crystal & space group & system & measured & functional & result \\
\hline
magnesium alanate & P1, #1 & spin-restricted & MgAl2H8 (P-3m1): density 1.1 g/cm³ & vdW-DF-cx & ρ_calc 1.29 g/cc \\
VO2 & Imma & - & V2O4 (P21/c): formation enthalpy -342 kcal/mol (298 K) & r²SCAN+U & formation energy from the elements -2.3 eV per atom \\
Rb2MoO3(SeO3) & Pnma & - & volume 17.39 Å³/atom (diffraction) & r²SCAN+U & V/N 17 Å³/atom \\
K2CuAs & Cmcm, #63 & - & - & r²SCAN with spin-orbit coupling & E_inv (r2SCAN, negative for inverted bands) 1.46 eV \\